[HSE06] BaSrZrTiO6 [#216]: calculated smallest direct gap = 3.897 eV
[HSE06@PBE] HfZrO4 [#115], [001]–[110] shear strain: +3%: calculated smallest direct gap = 6.415 eV
[GW (G₀W₀@PBEsol)] hexagonal BN, +3% isotropic strain within the (0001) plane: calculated smallest direct gap = 4.804 eV [lab value: BN (hexagonal (layered), P63/mmc): smallest direct gap = 6.42 eV (film, 300 K, photocurrent excitation spectroscopy)]
[HSE06@PBE] cubic RbGeI3: calculated smallest direct gap = 1.130 eV
[PBE0] PbZn5S6 [P3m1]: calculated smallest direct gap = 2.687 eV
[PBEsol] BaCO3 [#160]: calculated smallest direct gap = 4.641 eV
[PBE0@PBE] HInO2 [#31]: calculated smallest direct gap = 3.953 eV [lab value: optical gap = 3.7 eV (at an unstated temperature, by diffuse reflectance, on a powder)]
[r²SCAN] Sc3AlN4 [#123]: calculated smallest direct gap = 0.500 eV
[HSE06] LaBi2O4Cl [#123], cell parameters taken from YBi2O4Cl: calculated smallest direct gap = 2.693 eV [lab value: unstrained LaBi2O4Cl (P21/c): band gap = 2.79 eV (powder, optical absorption edge)]
[LDA] In4TeSeS2, two-dimensional structure: calculated smallest direct gap = 1.042 eV
[r²SCAN] LiNiO6I [#149]: calculated smallest direct gap = 1.422 eV
[optB88-vdW] La2LuAlO6 [C2/m], -2.4% uniaxial strain along [010]: calculated smallest direct gap = 3.872 eV